Ge$_{3}$SnSe$_{2}$Te$_{2}$ (space group P4mm, #99) (uniaxial [110] strain of -1.6%) was studied in PET-OMat-S (machine-learned potential), where its mean atomic volume equals 26.7 Å³/atom.
CdZn$_{4}$S$_{2}$Se$_{3}$ (space group Imm2, #44) was studied in PET-OMAD-S (machine-learned potential), where its mean atomic volume equals 22.1 Å³/atom.
Within DFT (PBEsol), Pb$_{2}$CrWO$_{6}$ (space group Fm$\bar{3}$m, #225) (uniaxial [110] strain of +1.6%) is found to have a mean atomic volume of 12.1 Å³/atom.
Within PET-OMat-S (machine-learned potential), Al$_{5}$Zn (space group Pmma, #51) is found to have a mean atomic volume of 16.4 Å³/atom.
Within DFT (r2SCAN), In3Al2PSb4 (space group C2) is found to have a mean atomic volume of 30.6 Å³/atom.
Within DFT (r2SCAN), WIrNi$_{2}$ (space group I4/mmm, #139) is found to have a mean atomic volume of 12.7 Å³/atom.
Ti$_{5}$Mg$_{3}$ (space group Cmmm, #65) was studied in PET-MAD-S 1.6 (machine-learned potential), where its mean atomic volume equals 18.5 Å³/atom.
FePt$_{2}$Rh (space group I$\bar{4}$m2, #119) was studied in DFT (r2SCAN) (remark: doubtful), where its mean atomic volume equals 14.3 Å³/atom.
In the lab, Nb2O5 (C2/c) shows a volume of 11.91 Å³/atom (diffraction). Within hybrid DFT (HSE06), N-niobium(V) oxide is found to have a mean atomic volume of 14.0 Å³/atom.
β-indium monoselenide (biaxial ε$_{∥}$ = +2%, (0001) plane) was studied in r2SCAN+D3(BJ), where its mean atomic volume equals 30.5 Å³/atom.
BaPdZn$_{3}$ (space group Pm$\bar{3}$m, #221) was studied in DFT (LDA), where its mean atomic volume equals 21.5 Å³/atom.
Measurements on unstrained Mn3Sn (P63/mmc) find a volume of 15.77 Å³/atom (diffraction). Mn$_{3}$Sn (space group Fm$\bar{3}$m, #225) (uniaxial [001] strain of -1.5%) was studied in hybrid DFT (HSE06) (remark: not the ground state; doubtful), where its mean atomic volume equals 18.1 Å³/atom.